SrCu2Sb2 [#129] by r2SCAN → calculated band-gap energy 0.00 eV; vs experiment: band gap 0 eV (a metal, no gap)
SrLaSi3 [#63] by r2SCAN → calculated band-gap energy 0.00 eV
TlBi3O4Br2 [#38] by HSE06 → calculated smallest direct band-gap energy Eg,dir 2.91 eV
Sr2PdO3 [#71] by r2SCAN → density 6.05 g cm⁻³, decomposition energy ΔEd (compound minus competing phases) -39 meV per atom, cohesive energy Ec 4.98 eV/atom; vs experiment: density 6.06 g/cm³ (X-ray density, X-ray powder diffraction)
CsHS [#129] by r²SCAN+rVV10 → V/N 25.7 A^3/atom
Ti2NbH2 [#139] by r2SCAN → ΔEf -0.24 eV/atom
NaGaTeSe [Cc] by HSE06 → calculated smallest direct band-gap energy Eg,dir 2.54 eV, calculated band gap with SOC 2.41 eV
K2PbGeI6 [#7] by r2SCAN → density 4.35 g cm⁻³, decomposition energy ΔEd (compound minus competing phases) 10 meV per atom, cohesive energy Ec 2.59 eV/atom
BaCaTi2N4 [P4mm] by r2SCAN → density 4.63 g cm⁻³, decomposition energy ΔEd (compound minus competing phases) 49 meV per atom, cohesive energy Ec 5.61 eV/atom
NaAgAs2S4 [#1], gap: HSE06, wavelength: 589, thickness: 500 by PBE with spin-orbit coupling, by independent particles and with the shift to HSE06's gap, at long wavelengths → index of refraction n(λ → ∞) at the independent-particle level with spin-orbit effects 2.94, static-limit birefringence Δn(0) at the independent-particle level (SOC included) 0.732
Ba2Pt2I [#194] by r²SCAN+rVV10 → ΔEf -1.25 eV/atom
LiCa2Pd2 [#71] by PBEsol → electrical resistivity due to phonon scattering at 300 K along the least resistive direction 4.52 μΩ-cm, ratio of the largest to the smallest principal resistivity 1.95, Ziman resistivity ρe-ph at T = 77 K 1.13 μΩ-cm, phonon-limited TCR at 300 K 0.361 % per K, τ_Drude(300 K) 31.5 fs, unscreened plasma energy ħω_p calculated with the PBEsol functional 4.92 eV
CsNaCd3O4 [Cm] by a calculation of effective masses (r²SCAN on HSE06's structure, without spin-orbit coupling) → r²SCAN mean hole effective mass mh* 3.05 m_e, electron density-of-states effective mass 0.26 m_e, minimum directional electron effective mass 0.25 m_e, m*e along the heaviest axis 0.33 m_e, energy of the next band above the CBM at the same k-point, relative to the CBM 3.86 eV, DOS effective mass md* for holes 3.74 m_e
CaHfMnH6 [#216] by r2SCAN → density 6.26 g cm⁻³, cohesive energy Ec 3.21 eV/atom, DOS at the Fermi level 0.259 per eV per atom
LaRhIn5 [P4/mmm] by r2SCAN → V/N 24.2 A^3/atom
BaCN2 [#166] by r2SCAN → V/N 20.5 A^3/atom